Calculated properties

crystal & symmetry & case & method & remark & result & expt. \\
\hline
ZrHf$_{3}$SeS$_{7}$ & - & 2D form & GLLB-SC & doubtful & electron band mass 0.49 m_0 & - \\
AlTlSSe & R3m, rhombohedral & - & PBEsol & - & lattice parameter a 3.653 Å; lattice constant c 22.60 Å & - \\
D022 Al$_{3}$V(100) & - & 5.7 Å film & PBE & - & E$_{surf}$ 1.9 J m⁻² & - \\
LiFeAs & - & (100) film, about 8 Å thick & PBEsol & - & magnetic moment 0.5 μB per atom & - \\
SiO$_{2}$(010) & Pna2$_{1}$, orthorhombic & 7.1 Å film & LDA & doubtful: it includes the strain energy of another functional's geometry & E$_{surf}$ 2.1 J m⁻² & SiO2 (phase not stated): mean surface energy 0.307 J/m² (silica) \\
MoN & P6$_{3}$/mmc, hexagonal & - & r²SCAN+SOC & - & density of states within about 0.4 eV of the Fermi energy 0.381 states/eV per atom & - \\
In2GaAs3 & P3m1 & (11-20) surface, 8.4 Å film & LDA & - & electron affinity (EA) 4.3 eV & - \\
Pd8PI & P-4 & - & PBE & - & cell volume per atom 17 Å3/atom & - \\
HgPbTe$_{2}$ & R3m, rhombohedral & 2D form, 1 layer & PBE+D3(BJ) & - & computed band gap 0.5 eV & - \\
B2 FeCo & - & - & PET-OMat-S (machine-learned potential) & - & compression modulus 179 GPa & bulk modulus 188 GPa (300 K) \\
AgLiCl$_{2}$(110) & P4/mmm, tetragonal & 8.0 Å film & HSE06@PBE & - & ionization potential (IP) 6.0 eV & - \\
B33 NiZr(010) & Cmcm, orthorhombic & 4.9 Å film & EAM (force field) & - & E$_{surf}$ 2.0 J m⁻² & - \\